DFT results

At the DFT-PBEsol level, IrCuAl in F-43m shows a ρ of 10.50 g/cm^3, a mean NN distance of 2.440 Å, a lattice constant a of 5.634 Å and an average distance from the Ir site to its 4 nearest neighbors of 2.440 Å.

According to DFT-PBEsol, CuAgIrRh in P3m1 has a ρ of 13.84 g/cm^3, a mean NN distance of 2.644 Å, a lattice constant a of 2.699 Å, a unit-cell edge length c of 8.874 Å and an average distance from the Rh site to its 12 nearest neighbors of 2.664 Å.

At the DFT-PBEsol level, C15 Ni2Hf shows a ρ of 12.37 g/cm^3, a mean NN distance of 2.552 Å, a lattice constant a of 6.825 Å and an average distance from the Hf site to its 16 nearest neighbors of 2.861 Å. In the lab, it shows a = 6.906 Å (diffraction).

At the DFT-PBEsol level, MgCd5 in P-62m shows a ρ of 7.859 g/cm^3, a mean NN distance of 3.003 Å, a lattice constant a of 5.204 Å, a unit-cell edge length c of 5.283 Å, a mean bond length at the Cd site for 12-fold coordination of 3.082 Å and a mean bond length at the Mg site for 12-fold coordination of 3.084 Å.

At the DFT (r2SCAN) level, Cu2AgGe in Fm-3m shows a ρ of 8.998 g/cm^3, a mean NN distance of 2.642 Å, a lattice constant a of 6.101 Å and an average distance from the Ag site to its 8 nearest neighbors of 2.642 Å.

According to DFT-PBEsol, B2 AgSc (uniaxial strain ε = +1% along [001]) has a ρ of 6.555 g/cm^3, a mean NN distance of 2.930 Å, a shortest Sc–X distance (X in the first shell) of 2.930 Å, a longest Sc–neighbour distance in the first coordination sphere of 2.930 Å and a mean transverse strain ε_trans of -0.441 %.

At the DFT-PBEsol level, B1 lead monoselenide (uniaxial strain ε = +1.2% along [001]) shows a ρ of 8.275 g/cm^3, a mean NN distance of 3.049 Å, a shortest Pb–X distance (X in the first shell) of 3.049 Å, a longest Pb–neighbour distance in the first coordination sphere of 3.088 Å and a mean transverse strain ε_trans of -0.091 %. Measurements on unstrained PbSe (Fm-3m) find a density of 8.15 g/cm³ (300 K).

At the DFT-PBEsol level, B2 ZnAu (biaxially strained by +0.8% in the (001) plane) shows a ρ of 14.25 g/cm^3, a mean NN distance of 2.708 Å, a shortest Zn–X distance (X in the first shell) of 2.708 Å, a longest Zn–neighbour distance in the first coordination sphere of 2.708 Å and a lattice strain Δd/d0 of the (001) planes of -1.692 %.

At the DFT-PBEsol level, alpha-hafnium metal shows a ρ of 13.70 g/cm^3, a mean NN distance of 3.095 Å, a lattice constant a of 3.162 Å, a unit-cell edge length c of 4.999 Å and an average distance from the Hf site to its 12 nearest neighbors of 3.128 Å. Measurements on it find a density of 13.3 g/cm³ (hcp, 298 K) and a = 3.188, c = 5.042 Å (hexagonal, 293 K).

According to DFT-PBEsol, ordered Sc0.5Al0.5N in R-3m has a ρ of 4.259 g/cm^3, a mean NN distance of 2.121 Å, a lattice constant a of 3.023 Å, a unit-cell edge length c of 29.54 Å and an average distance from the Al site to its 6 nearest neighbors of 2.087 Å.

At the DFT-PBEsol level, half-Heusler PtScSb in F-43m shows a ρ of 9.551 g/cm^3, a mean NN distance of 2.734 Å, a lattice constant a of 6.313 Å and an average distance from the Pt site to its 8 nearest neighbors of 2.734 Å. As measured, it has a = 6.312 Å (powder).

At the DFT-PBEsol level, V2CN in P-6m2 shows a ρ of 5.301 g/cm^3, a mean NN distance of 1.958 Å, a lattice constant a of 3.391 Å, a unit-cell edge length c of 4.023 Å and an average distance from the V site to its 4 nearest neighbors of 1.971 Å.

At the DFT-PBEsol level, TiMoGe2Si2 in F222 shows a ρ of 6.660 g/cm^3, a mean NN distance of 2.538 Å, a lattice constant a of 4.776 Å, a b of 8.397 Å, a unit-cell edge length c of 8.587 Å and an average distance from the Mo site to its 10 nearest neighbors of 2.700 Å.

According to DFT-PBEsol, cubic Laves phase Zn2Zr (uniaxial strain ε = -1% along [001]) has a ρ of 7.680 g/cm^3, a mean NN distance of 2.708 Å, a shortest Zn–X distance (X in the first shell) of 2.564 Å, a longest Zn–neighbour distance in the first coordination sphere of 2.581 Å and a mean transverse strain ε_trans of 0.292 %. Experiment gives unstrained Zn2Zr (cubic, Fd-3m) a density of 7.16 g/cm³.

According to DFT-PBEsol, MoRu3 in Pm-3m has a ρ of 11.99 g/cm^3, a mean NN distance of 2.694 Å, a lattice constant a of 3.809 Å and an average distance from the Ru site to its 8 nearest neighbors of 2.694 Å.

According to DFT-PBEsol, AlRu2Si in P4/mmm has a ρ of 8.475 g/cm^3, a mean NN distance of 2.539 Å, a mean bond length at the Al site for 8-fold coordination of 2.539 Å and a mean bond length at the Si site for 8-fold coordination of 2.539 Å.

According to DFT (r2SCAN), ordered Si0.5Sn0.5 in Imm2 has a ρ of 4.263 g/cm^3, a mean NN distance of 2.482 Å, a lattice constant a of 4.248 Å, a b of 7.354 Å, a unit-cell edge length c of 7.321 Å and an average distance from the Sn site to its 4 nearest neighbors of 2.669 Å.

According to DFT-PBEsol, Al3NiAgIr in P4mm has a ρ of 8.886 g/cm^3, a mean NN distance of 2.560 Å, a lattice constant a of 2.914 Å, a unit-cell edge length c of 9.677 Å and an average distance from the Ag site to its 14 nearest neighbors of 2.906 Å.

According to DFT-PBEsol, ZnBeSe2 in P-4m2 has a ρ of 4.951 g/cm^3, a mean NN distance of 2.292 Å, a mean bond length at the Zn site for 4-fold coordination of 2.415 Å and a mean bond length at the Be site for 4-fold coordination of 2.251 Å.

At the DFT-PBEsol level, Cs4H3F in Pm-3m shows a ρ of 3.963 g/cm^3, a mean NN distance of 3.072 Å, a lattice constant a of 6.145 Å, a mean bond length at the F site for 6-fold coordination of 3.072 Å and a mean bond length at the H site for 6-fold coordination of 3.072 Å.

At the DFT-PBEsol level, rocksalt scandium(III) nitride shows a ρ of 4.396 g/cm^3, a mean NN distance of 2.233 Å, a lattice constant a of 4.466 Å and an average distance from the Sc site to its 6 nearest neighbors of 2.233 Å. In the lab, ScN (Fm-3m) shows a density of 4.21 g/cm³ (cubic, theoretical density) and a = 4.44 Å (diffraction).

At the DFT-PBEsol level, NbHfN2 in P-6m2 shows a ρ of 11.17 g/cm^3, a mean NN distance of 2.232 Å, a lattice constant a of 2.994 Å, a unit-cell edge length c of 5.736 Å and an average distance from the Nb site to its 6 nearest neighbors of 2.218 Å.

At the DFT-PBEsol level, Sb2GaP2As in I-4m2 shows a ρ of 4.880 g/cm^3, a mean NN distance of 2.518 Å, a lattice constant a of 3.847 Å, a unit-cell edge length c of 20.69 Å and an average distance from the Sb site to its 4 nearest neighbors of 2.712 Å.

At the DFT (r2SCAN) level, IrCuAl4 in I422 shows a ρ of 6.709 g/cm^3, a mean NN distance of 2.544 Å, a lattice constant a of 6.027 Å, a unit-cell edge length c of 4.957 Å and an average distance from the Ir site to its 10 nearest neighbors of 2.557 Å.

According to DFT-PBEsol, BiLiSe2 in R-3m has a ρ of 6.630 g/cm^3, a mean NN distance of 2.829 Å, a lattice constant a of 4.080 Å, a unit-cell edge length c of 19.49 Å and an average distance from the Li site to its 6 nearest neighbors of 2.796 Å.

At the DFT-PBEsol level, WNb2CN2 in P-6m2 shows a ρ of 10.68 g/cm^3, a mean NN distance of 2.181 Å, a lattice constant a of 2.929 Å, a unit-cell edge length c of 8.579 Å and an average distance from the W site to its 6 nearest neighbors of 2.152 Å.

According to DFT-PBEsol, Mo2WTa in Fm-3m has a ρ of 14.56 g/cm^3, a mean NN distance of 2.742 Å, a lattice constant a of 6.333 Å and an average distance from the Ta site to its 8 nearest neighbors of 2.742 Å.

According to DFT-PBEsol, PtRuHfSi2 in I-4m2 has a ρ of 11.59 g/cm^3, a mean NN distance of 2.455 Å, a lattice constant a of 3.929 Å, a unit-cell edge length c of 9.854 Å and an average distance from the Pt site to its 4 nearest neighbors of 2.373 Å.

At the DFT-PBEsol level, PdIn in Pm-3m shows a ρ of 10.77 g/cm^3, a mean NN distance of 2.809 Å, a lattice constant a of 3.243 Å and an average distance from the Pd site to its 8 nearest neighbors of 2.809 Å. In experiments on it, a = 3.249 Å (B2).

According to DFT-PBEsol, TlYS2 in R-3m has a ρ of 5.927 g/cm^3, a mean NN distance of 2.839 Å, a lattice constant a of 3.961 Å, a unit-cell edge length c of 22.11 Å and an average distance from the Y site to its 6 nearest neighbors of 2.727 Å. In the lab, TlYS2 (R-3m) shows a = 4.04, c = 22.47 Å (alpha-NaFeO2 type).

At the DFT-PBEsol level, GaBiN2 in P-4m2 shows a ρ of 8.246 g/cm^3, a mean NN distance of 2.080 Å, a lattice constant a of 3.450 Å, a unit-cell edge length c of 5.188 Å and an average distance from the Bi site to its 4 nearest neighbors of 2.358 Å.

According to DFT-PBEsol, MoNb2N3 in P-6m2 has a ρ of 8.615 g/cm^3, a mean NN distance of 2.192 Å, a lattice constant a of 2.912 Å, a unit-cell edge length c of 8.500 Å and an average distance from the Nb site to its 6 nearest neighbors of 2.210 Å.